Computed values

Experimentally, Bi2S3 (bismuthinite, Pnma) has a density of 6.78 g/cm³. When Bi2S3 (R-3m) is calculated with DFT (r2SCAN), the crystal density is 6.961 g/cc, the average distance from each atom to its closest neighbor is 2.753 Å, the unit-cell parameter a is 3.950 Å, the c-axis length is 27.23 Å and the mean bond length between the S site and its 6 nearest neighbours is 2.765 Å. We ran DFT (r2SCAN) on Ag₃NiRh₂ (C2/m, #12) and found that its crystal density is 10.82 g/cc, its average distance from each atom to its closest neighbor is 2.703 Å, its unit-cell parameter a is 9.460 Å, its lattice constant b is 2.746 Å, its c-axis length is 7.749 Å and its lattice parameter β (conventional cell) is 116.3 deg. When Ag₇Ge (Fm-3m, #225) ((001)-plane biaxial strain: +0.5%) is calculated with DFT (r2SCAN), the crystal density is 9.894 g/cc, the average distance from each atom to its closest neighbor is 2.901 Å, the shortest Ge–neighbor distance in the first coordination shell is 2.901 Å, the distance from Ge to its farthest first-shell neighbor is 2.918 Å and the lattice strain perpendicular to the (001) planes is -0.722 %. When AgHgLa₄Ni₈Sb₆ (I-42m, #121) is calculated with DFT (r2SCAN), the crystal density is 8.601 g/cc, the average distance from each atom to its closest neighbor is 2.673 Å, the unit-cell parameter a is 6.304 Å, the c-axis length is 20.06 Å and the mean bond length between the Hg site and its 4 nearest neighbours is 2.563 Å. We ran DFT (PBEsol) on Fe₇InN₂ (Fm-3m, #225) ((001)-plane biaxial strain: +0.75%) and found that its crystal density is 8.244 g/cc, its average distance from each atom to its closest neighbor is 2.039 Å, its shortest In–neighbor distance in the first coordination shell is 2.664 Å, its distance from In to its farthest first-shell neighbor is 2.679 Å and its lattice strain perpendicular to the (001) planes is -0.429 %. When CsI₄MgRb (Cmcm, #63) is calculated with hybrid DFT (HSE06), the crystal density is 3.880 g/cc, the average distance from each atom to its closest neighbor is 3.170 Å, the unit-cell parameter a is 8.307 Å, the lattice constant b is 18.61 Å and the c-axis length is 8.309 Å. When SbTeY₂ (Imma, #74) is calculated with DFT (r2SCAN), the crystal density is 5.981 g/cc, the average distance from each atom to its closest neighbor is 3.068 Å, the unit-cell parameter a is 8.749 Å, the lattice constant b is 12.38 Å and the c-axis length is 8.756 Å. In experiments on F3NiRb (Pm-3m), a = 4.074 Å. In experiments on F3NiRb (6H, P63/mmc), the density is 4.742 g/cm³ (single crystal, X-ray density, X-ray diffraction). We ran DFT (r2SCAN) on cubic F₃NiRb (Pm-3m, #221) and found that its crystal density is 4.995 g/cc, its average distance from each atom to its closest neighbor is 2.198 Å, its unit-cell parameter a is 4.059 Å and its mean bond length between the Rb site and its 12 nearest neighbours is 2.870 Å. We ran DFT (r2SCAN) on Ir₆MoNb (P-6m2, #187) and found that its crystal density is 19.00 g/cc, its average distance from each atom to its closest neighbor is 2.722 Å, its unit-cell parameter a is 5.533 Å, its c-axis length is 4.424 Å and its mean bond length between the Mo site and its 12 nearest neighbours is 2.746 Å. When Au₂Mo₃V (P1, #1) is calculated with DFT (PBEsol), the crystal density is 13.14 g/cc, the average distance from each atom to its closest neighbor is 2.629 Å, the unit-cell parameter a is 2.692 Å, the lattice constant b is 5.292 Å, the c-axis length is 6.879 Å and the average distance from the Mo site to its first coordination shell is 2.850 Å. As measured, MnBiO3 (perovskite) has a density of 8.43 g/cm³ (from unit-cell volume). When MnBiO3 (Pm-3m) is calculated with DFT (r2SCAN), the crystal density is 8.921 g/cc, the average distance from each atom to its closest neighbor is 2.097 Å, the unit-cell parameter a is 3.872 Å and the mean bond length between the Mn site and its 6 nearest neighbours is 1.936 Å. We ran DFT (r2SCAN) on As₃Bi₂Ga₄In (R3m, #160) and found that its crystal density is 6.258 g/cc, its average distance from each atom to its closest neighbor is 2.559 Å, its unit-cell parameter a is 4.265 Å, its c-axis length is 52.38 Å and its mean bond length between the Bi site and its 4 nearest neighbours is 2.687 Å. When F₅FeTl₂ (P4/mmm, #123) is calculated with hybrid DFT (HSE06), the crystal density is 5.815 g/cc, the average distance from each atom to its closest neighbor is 2.198 Å, the unit-cell parameter a is 6.354 Å, the c-axis length is 3.959 Å and the mean bond length between the Tl site and its 10 nearest neighbours is 3.045 Å. When Cs4Pd2Te3Se (C2/m) (Cm order with 0% unlike pairs) is calculated with hybrid DFT (HSE06), the crystal density is 5.387 g/cc, the average distance from each atom to its closest neighbor is 2.925 Å, the unit-cell parameter a is 14.05 Å, the lattice constant b is 8.052 Å, the c-axis length is 13.15 Å and the lattice parameter β (conventional cell) is 90.37 deg. When Au₂HgS₂Se₂Si (Fmm2, #42) is calculated with DFT (PBEsol), the crystal density is 7.565 g/cc, the average distance from each atom to its closest neighbor is 2.317 Å, the unit-cell parameter a is 8.005 Å, the lattice constant b is 8.310 Å, the c-axis length is 11.15 Å and the mean bond length between the Au site and its 4 nearest neighbours is 2.521 Å. When Be2GeSiAs4 (Fmm2) is calculated with hybrid DFT (HSE06), the crystal density is 4.521 g/cc and the average distance from each atom to its closest neighbor is 2.284 Å. When Al₅Fe (P-62m, #189) is calculated with DFT (PBEsol), the crystal density is 3.749 g/cc, the average distance from each atom to its closest neighbor is 2.633 Å, the unit-cell parameter a is 4.704 Å, the c-axis length is 4.410 Å and the mean bond length between the Fe site and its 12 nearest neighbours is 2.687 Å. We ran DFT (r2SCAN) on ordered CuCNTe₀.₅Se₀.₅ (P3m1, #156) and found that its crystal density is 3.711 g/cc, its average distance from each atom to its closest neighbor is 1.540 Å, its unit-cell parameter a is 4.184 Å, its c-axis length is 22.77 Å and its average distance from the Te site to its first coordination shell is 2.045 Å. In the lab, S3Sn2 (ottemannite, Pnma) shows a density of 4.806 g/cm³ (calculated from X-ray cell). When S₃Sn₂ (R-3m, #166) is calculated with rVV10, the crystal density is 4.412 g/cc, the average distance from each atom to its closest neighbor is 2.637 Å, the unit-cell parameter a is 3.814 Å, the c-axis length is 59.79 Å and the average distance from the S site to its first coordination shell is 2.864 Å. When Ir₄ReRu (P2/m, #10) is calculated with DFT (PBEsol), the crystal density is 20.90 g/cc, the average distance from each atom to its closest neighbor is 2.668 Å, the unit-cell parameter a is 4.681 Å, the lattice constant b is 2.700 Å, the c-axis length is 6.639 Å and the lattice parameter β (conventional cell) is 90.10 deg. When Fe5Ni3 (Cmmm) is calculated with DFT (r2SCAN), the crystal density is 8.285 g/cc, the average distance from each atom to its closest neighbor is 2.476 Å, the unit-cell parameter a is 6.803 Å, the lattice constant b is 7.346 Å, the c-axis length is 3.652 Å and the mean bond length between the Fe site and its 12 nearest neighbours is 2.533 Å. We ran DFT (r2SCAN) on AuInNb (P6₃/mmc, #194) and found that its crystal density is 11.94 g/cc, its average distance from each atom to its closest neighbor is 2.791 Å, its unit-cell parameter a is 4.665 Å, its c-axis length is 5.972 Å and its mean bond length between the In site and its 3 nearest neighbours is 2.693 Å. We ran DFT (r2SCAN) on CuLi₈ (I4/mmm, #139) ((100)-plane biaxial strain: -1%) and found that its crystal density is 1.253 g/cc, its average distance from each atom to its closest neighbor is 2.758 Å and its shortest Cu–neighbor distance in the first coordination shell is 2.790 Å. When Ag₂GaIn₂Sn₃ (C222, #21) ((100)-plane biaxial strain: +2%) is calculated with DFT (r2SCAN), the crystal density is 7.613 g/cc. Experiment gives CdCu2S4Si (low-temperature, orthorhombic, Pmn21) a density of 4.2621 g/cm³ (X-ray density). When CdCu₂S₄Si (Ama2, #40) is calculated with DFT (r2SCAN), the crystal density is 4.117 g/cc, the average distance from each atom to its closest neighbor is 2.214 Å, the unit-cell parameter a is 7.530 Å, the lattice constant b is 7.473 Å and the c-axis length is 11.35 Å. We ran DFT (r2SCAN) on CLu₅Se₄ (I4/m, #87) and found that its crystal density is 9.585 g/cc, its average distance from each atom to its closest neighbor is 2.572 Å, its unit-cell parameter a is 8.722 Å, its c-axis length is 5.478 Å and its mean bond length between the Lu site and its 6 nearest neighbours is 2.769 Å. We ran DFT (r2SCAN) on LiMgPdSn (P4/nmm, #129) and found that its crystal density is 6.199 g/cc and its average distance from each atom to its closest neighbor is 2.767 Å. We ran DFT (r2SCAN) on Zn3HfSnO7 (I4mm) and found that its crystal density is 6.589 g/cc, its average distance from each atom to its closest neighbor is 1.983 Å, its unit-cell parameter a is 4.057 Å, its c-axis length is 18.54 Å and its average distance from the Zn site to its first coordination shell is 2.659 Å. When Al₆LuY (P4/mmm, #123) is calculated with DFT (r2SCAN), the crystal density is 4.762 g/cc, the average distance from each atom to its closest neighbor is 2.953 Å, the unit-cell parameter a is 4.206 Å, the c-axis length is 8.391 Å and the mean bond length between the Al site and its 12 nearest neighbours is 2.972 Å. We ran DFT (r2SCAN) on ScPt6Ag (P4/mmm) and found that its crystal density is 17.48 g/cc, its average distance from each atom to its closest neighbor is 2.801 Å, its unit-cell parameter a is 3.965 Å, its c-axis length is 7.995 Å and its mean bond length between the Ag site and its 12 nearest neighbours is 2.822 Å. We ran DFT (r2SCAN) on Co₄NiPt (P-6m2, #187) and found that its crystal density is 11.56 g/cc, its average distance from each atom to its closest neighbor is 2.455 Å, its unit-cell parameter a is 2.576 Å, its c-axis length is 12.24 Å and its mean bond length between the Pt site and its 12 nearest neighbours is 2.625 Å. When LiAu5 (P2/m) is calculated with DFT (PBEsol), the crystal density is 16.59 g/cc, the average distance from each atom to its closest neighbor is 2.809 Å, the lattice constant b is 4.077 Å, the c-axis length is 6.483 Å, the lattice parameter β (conventional cell) is 107.4 deg and the mean bond length between the Li site and its 12 nearest neighbours is 2.837 Å.